{"compound": "Pd2InAs", "space_group": "Pmn21", "method": "DFT-PBEsol", "near-Fermi-level density of states (DOS, window half-width ≈ 0.2 eV) [states/eV per atom]": 0.280}
{"compound": "HfVO4", "space_group": "I-4m2, no. 119", "system": "starting from the F222 structure", "method": "CHGNet 0.3.0 (machine-learned potential)", "total-energy difference E − E_I-4m2 [meV atom⁻¹]": 0.00}
{"compound": "Tl2ClI", "space_group": "Amm2, no. 38", "method": "DFT-PBE", "calculated lowest direct bandgap [eV]": 1.636}
{"compound": "Na2ThF6", "space_group": "P-62m, no. 189", "method": "DFT-PBEsol", "lowest zone-center optical phonon frequency (negative if imaginary) [cm^-1]": -50.50, "one-third of the trace of the high-frequency dielectric tensor": 2.400, "long-wavelength index of refraction (isotropic average)": 1.549, "extraordinary minus ordinary refractive index": 0.055}
{"compound": "MgZnTi2O6", "space_group": "Cm", "method": "rigid-ion Morse (force field)", "remark": "doubtful: it relaxed to a cell whose proportions differ from the given one's by over 8%", "modulus of rigidity (Hill average) [GPa]": 53.87, "Hill Young's modulus EH [GPa]": 136.4, "Poisson's ratio (Voigt–Reuss–Hill average)": 0.266, "polycrystalline P-wave velocity [km/s]": 6.422, "transverse elastic wave velocity in the polycrystal [km/s]": 3.624, "θD^el [K]": 533.4}
{"compound": "Pt3TeO6", "space_group": "R3, no. 146", "method": "DFT-PBEsol", "volumetric mass density [g/cm^3]": 10.39, "average nearest-neighbor distance [Å]": 2.025, "unit-cell parameter a [Å]": 5.103, "c-axis length [Å]": 17.20, "⟨dNN⟩ (Pt site, 6-fold coordination) [Å]": 2.199}
{"compound": "Mn3Ge", "space_group": "Pm-3m, no. 221", "system": "with the lattice vectors of Ni3Ge", "method": "RPBE", "near-Fermi-level density of states (DOS, window half-width ≈ 0.2 eV) [states/eV per atom]": 1.083, "DOS spin polarization near EF [%]": 58.59, "largest single-site spin moment (m_max) [μ_B]": 1.694, "observed": "Mn3Ge (P63/mmc): ordered moment 2.5 μB (for Mn, roughly, at 100 K, by neutron diffraction, on a powder)"}
{"compound": "GeSSe", "system": "two-dimensional crystal, with the lattice vectors of SnSSe", "method": "HSE06@PBE", "calculated electronic band gap [eV]": 1.10}
{"compound": "KAlO2", "space_group": "Fd-3m, no. 227", "method": "HSE06@PBE", "calculated lowest direct bandgap [eV]": 4.512}
{"compound": "Sr2MnFeO6", "space_group": "P4/mmm, no. 123", "system": "strained +2.25% in shear between [110] and [001]", "method": "DFT-PBE", "near-Fermi-level density of states (DOS, window half-width ≈ 0.2 eV) [states/eV per atom]": 0.150, "DOS spin polarization near EF [%]": 18.32, "largest single-site spin moment (m_max) [μ_B]": 3.421}
{"compound": "Zn2SnGeN4", "space_group": "Pc, no. 7", "method": "PBE+D3(BJ)", "remark": "doubtful: it includes the strain energy of another functional's geometry", "formation energy [eV/atom]": -0.31}
{"compound": "CdBi2Sb2Te7", "space_group": "P3m1", "system": "on the lattice of PbBi2Sb2Te7", "method": "DFT (LDA)", "calculated lowest direct bandgap [eV]": 0.173}
{"compound": "TiOsTe", "space_group": "F-43m, no. 216", "method": "DFT (r2SCAN)", "me* [m_0]": 0.20}
{"compound": "vacancy-ordered double perovskite Cs2WCl6", "space_group": "Fm-3m", "method": "PET-MAD-S 1.6 (machine-learned potential)", "polycrystalline P-wave velocity [km/s]": 2.375, "transverse elastic wave velocity in the polycrystal [km/s]": 1.369, "θD^el [K]": 145.9}
{"compound": "BaTiO3", "space_group": "Pm-3m, no. 221", "system": "with the lattice vectors of BaZrO3", "method": "DFT-PBE", "remark": "doubtful", "harmonic mean of the directional hole effective masses [m_0]": 1.283}
{"compound": "Ti4W2AlSn", "space_group": "R-3m, no. 166", "method": "SevenNet-l3i5 (machine-learned potential)", "remark": "without LO-TO splitting", "ω_max(Γ) [cm^-1]": 333}
{"compound": "CuP2", "space_group": "P21/c, no. 14", "system": "+2.4% strain along [010], no Poisson relaxation", "method": "DFT-PBEsol", "remark": "doubtful", "one-third of the trace of the high-frequency dielectric tensor": 17.45, "long-wavelength index of refraction (isotropic average)": 4.178, "observed": "CuP2 (monoclinic, P21/c): electronic permittivity 10.5 (film, 300 K, spectroscopic ellipsometry)"}
{"compound": "Fe2CoNi", "space_group": "P4/mmm, no. 123", "method": "DFT-PBEsol", "remark": "doubtful: it includes the strain energy of another functional's geometry", "formation energy [eV/atom]": 0.13}
{"compound": "BaSi", "space_group": "Cmcm, no. 63", "method": "DFT-PBEsol", "remark": "without LO-TO splitting", "ω_max(Γ) [cm^-1]": 351}
{"compound": "SiC", "space_group": "P63/mmc, no. 194", "method": "r2SCAN+rVV10", "remark": "doubtful: it includes the strain energy of another functional's geometry", "formation energy [eV/atom]": 0.48, "observed": "SiC (β, cubic, F-43m): formation enthalpy -65 kJ/mol (298 K)"}
{"compound": "In2SbP", "space_group": "P-4m2, no. 115", "method": "DFT-PBE", "remark": "doubtful", "modulus of rigidity (Hill average) [GPa]": 22.16, "Hill Young's modulus EH [GPa]": 57.26, "elastic stiffness c11 [GPa]": 77.18, "elastic stiffness c12 [GPa]": 25.50, "elastic stiffness c13 [GPa]": 34.84, "elastic stiffness c33 [GPa]": 68.33}
{"compound": "Hg2STe", "space_group": "P-4m2, no. 115", "system": "under biaxial strain of -1% in the (001) plane", "method": "MACE-MPA-0 (machine-learned potential)", "E_strain [meV atom⁻¹]": 0.740, "average in-plane stress (tensile positive) [GPa]": -0.370}
{"compound": "beta-quartz SiO2", "system": "under biaxial strain of +0.75% in the (10-10) plane", "method": "non-SCC DFTB (tight binding)", "mean atomic volume [Å3/atom]": 13.1, "observed": "unstrained SiO2 (P6222): volume 13.23 Å³/atom (diffraction)"}
{"compound": "α-ThSi2-type CaSi2", "method": "DFT-PBEsol", "near-Fermi-level density of states (DOS, window half-width ≈ 0.2 eV) [states/eV per atom]": 0.262, "free-carrier plasma energy averaged over all directions [eV]": 4.034, "ab-plane unscreened plasma frequency [eV]": 4.408, "intraband plasma frequency ωp (E ∥ c) [eV]": 3.158, "bulk resistivity × MFP, directional mean [10⁻¹⁶ Ω m²]": 21.70, "basal-plane ρλ [10⁻¹⁶ Ω m²]": 18.97}
{"compound": "SnReSe4", "space_group": "P2/m, no. 10", "method": "DFT (LDA)", "remark": "doubtful", "formation energy [eV/atom]": -0.18}
{"compound": "Ge3Sn2Te5", "space_group": "C2/m, no. 12", "method": "PET-MAD-S 1.6 (machine-learned potential)", "formation energy [eV/atom]": -0.10}
{"compound": "CdZnSn2Sb4", "space_group": "I-4, no. 82", "method": "MACE-MPA-0 (machine-learned potential)", "remark": "without LO-TO splitting", "ω_max(Γ) [cm^-1]": 172}
{"compound": "delta-WN", "space_group": "P-6m2, no. 187", "system": "ε_biax = +1.6% in the (0001) plane, all other strains zero", "method": "DFT-PBEsol", "average nearest-neighbor distance [Å]": 2.205, "minimum distance from W to its nearest neighbors [Å]": 2.205, "largest W–ligand distance in the first coordination shell [Å]": 2.205}
{"compound": "Heusler Co2MnGa", "space_group": "Fm-3m", "method": "DFT-PBE", "near-Fermi-level density of states (DOS, window half-width ≈ 0.2 eV) [states/eV per atom]": 0.589, "Fermi velocity averaged over the Fermi surface [10⁵ m/s]": 2.013, "DOS spin polarization near EF [%]": 67.84, "modulus of rigidity (Hill average) [GPa]": 87.25, "Hill Young's modulus EH [GPa]": 227.3, "elastic stiffness c11 [GPa]": 247.2}
{"compound": "Cu2BrI", "space_group": "R3m, no. 160", "method": "DFT-PBEsol", "mean atomic volume [Å3/atom]": 24.4}
{"compound": "TiSeTe", "system": "two-dimensional crystal", "method": "hybrid DFT (HSE06)", "calculated lowest direct bandgap [eV]": 1.109}
{"compound": "LaNbO4", "space_group": "Cmmm, no. 65", "method": "DFT-PBEsol", "volumetric mass density [g/cm^3]": 5.638, "average nearest-neighbor distance [Å]": 2.042, "unit-cell parameter a [Å]": 7.216, "lattice parameter b [Å]": 7.381, "c-axis length [Å]": 3.271, "⟨dNN⟩ (La site, 6-fold coordination) [Å]": 2.375, "observed": "LaNbO4 (monoclinic, C2/c): density 5.906 g/cm³ (powder, X-ray density, XRD unit cell)"}